As measured, C5H5NO3S (P21/c) at ambient pressure has a volume of 10.26 Å³/atom (298 K, diffraction). We ran r²SCAN+rVV10 on C5H5NO3S (space group P21/c) (at 4 GPa) and found that its cell volume per atom is 8.3 A^3/atom.

When trigonal hafnium tungsten selenide HfW4Se10 (space group P-3m1) is calculated with GFN1-xTB (tight binding), the cell volume per atom is 19.4 A^3/atom.

When monoclinic Ti4Mo3 intermetallic (space group Cm) is calculated with EAM (force field), the cell volume per atom is 16.6 A^3/atom.

When monoclinic sodium manganese bismuth oxide Na3Mn2BiO6 (space group C2) is calculated with MACE-MPA-0 (machine-learned potential), the cell volume per atom is 12.9 A^3/atom.

We ran HSE on monoclinic ordered In0.125Al0.875As0.875Sb0.125 (space group Cm) and found that its cell volume per atom is 24.2 A^3/atom.

In experiments on C5H11NO5 (Cc) at ambient pressure, the volume is 8.36 Å³/atom (122 K, diffraction). When monoclinic C5H11NO5 (space group Cc) (at 4 GPa) is calculated with r²SCAN+D3(BJ)-ATM, the cell volume per atom is 7.1 A^3/atom.

As measured, ZnS (16-layer polytype, P63mc) has a volume of 19.78 Å³/atom (diffraction). When rock-salt ZnS (space group Fm-3m) is calculated with SCAN, the cell volume per atom is 16.1 A^3/atom.

We ran GGA-PBEsol on tetragonal TaNi4Al5 intermetallic (space group P4/mmm) (+1.5% biaxial strain in the (001) plane) and found that its cell volume per atom is 12.8 A^3/atom.

When orthorhombic titanium vanadium molybdenum nitride TiVMo2N2 (space group Amm2) is calculated with MACE-MPA-0 (machine-learned potential), the cell volume per atom is 11.9 A^3/atom.

We ran HSE on monoclinic Al2NiAg3 intermetallic (space group C2/m) (remark: doubtful: it relaxed to a cell whose proportions differ from the given one's by over 8%) and found that its cell volume per atom is 15.7 A^3/atom.

We ran GGA-PBEsol on Pd4AsN7 (space group R3) and found that its cell volume per atom is 11.4 A^3/atom.

When cubic TiRh7 intermetallic (space group Fm-3m) is calculated with HSE, the cell volume per atom is 13.6 A^3/atom.

We ran GGA-PBEsol on trigonal Co2AuCuSn4 intermetallic (space group P-3m1) and found that its cell volume per atom is 18.1 A^3/atom.

When monoclinic GaSbO4 (space group C2/m) is calculated with GGA-PBEsol, the cell volume per atom is 12.6 A^3/atom.

When cubic Co7Al intermetallic (space group Fm-3m) (-0.8% biaxial strain in the (001) plane) is calculated with r²SCAN, the cell volume per atom is 11.1 A^3/atom.

We ran r²SCAN on Fe7Ni (space group Pmmm) (-2.25% biaxial strain in the (001) plane) and found that its cell volume per atom is 11.3 A^3/atom.

Experimentally, unstrained VPd3 (I4/mmm) has a volume of 14.34 Å³/atom (diffraction). When cubic VPd3 intermetallic (space group Pm-3m) (+1% biaxial strain in the (001) plane) is calculated with r²SCAN-L, the cell volume per atom is 15.0 A^3/atom.

When rhombohedral Pt5Cu2Ni intermetallic (space group R-3m) is calculated with MACE-MPA-0 (machine-learned potential), the cell volume per atom is 14.4 A^3/atom.

We ran DFT-LDA on rhombohedral BiAsSe3 (space group R3m) and found that its cell volume per atom is 24.3 A^3/atom.

We ran r²SCAN+rVV10 on monoclinic lanthanum bismuth telluride La4Bi3Te (space group P2/c) and found that its cell volume per atom is 35.7 A^3/atom.

We ran HISS on orthorhombic gallium aluminum indium nitride Ga4AlInN6 (space group Cmmm) and found that its cell volume per atom is 9.6 A^3/atom.

We ran GGA-PBEsol on monoclinic TlAsP2Te6 (space group P21) and found that its cell volume per atom is 29.3 A^3/atom.

We ran r²SCAN+D3(BJ) on Zr2VSSe5 (space group P3m1) and found that its cell volume per atom is 23.3 A^3/atom.

We ran r²SCAN on tetragonal Au5Zn4Pb intermetallic (space group P4/mmm) and found that its cell volume per atom is 17.3 A^3/atom.

We ran GGA-PBEsol on orthorhombic TaWCu2Rh2 intermetallic (space group Imm2) and found that its cell volume per atom is 13.8 A^3/atom.

We ran r²SCAN on cubic magnesium cobalt gallium carbide MgCo6GaC2 (space group Fm-3m) (no spin) and found that its cell volume per atom is 10.3 A^3/atom.

We ran r²SCAN on trigonal chromium gallium fluoride CrGaF6 (space group P3) and found that its cell volume per atom is 11.6 A^3/atom.

We ran PET-MAD-S 1.6+D3(BJ) (machine-learned potential) on monoclinic BaAsTe2F (space group C2/m) (remark: doubtful: it relaxed to a cell whose proportions differ from the given one's by over 8%) and found that its cell volume per atom is 28.6 A^3/atom.

When tetragonal CrPt5 intermetallic (space group P4/mmm) (+1% biaxial strain in the (001) plane) is calculated with WC, the cell volume per atom is 14.7 A^3/atom.

When tetragonal zirconium niobium tantalum germanide ZrNbTa2Ge2 (space group P4mm) is calculated with GGA-PBEsol, the cell volume per atom is 17.5 A^3/atom.

When orthorhombic ordered YAl0.5In0.5N2 (space group Cmmm) is calculated with HSE, the cell volume per atom is 12.8 A^3/atom.

We ran SevenNet-l3i5 (machine-learned potential) on monoclinic copper silicide Cu5Si (space group C2/m) and found that its cell volume per atom is 11.9 A^3/atom.